Calculations on NaLiGeSe3 in #63 with r2SCAN+rVV10 yield a calculated Eg (direct) of 0.56 eV. With HSE06, we obtain for Ga3AlN4 in Pm a calculated Eg (direct) of 3.72 eV and a calculated electronic band gap Eg with SOC included of 3.72 eV. In the lab, Ga3AlN4 (alloy, P63mc) shows a band gap of 3.95 eV (film, 106 nm, 300 K, spectroscopic ellipsometry).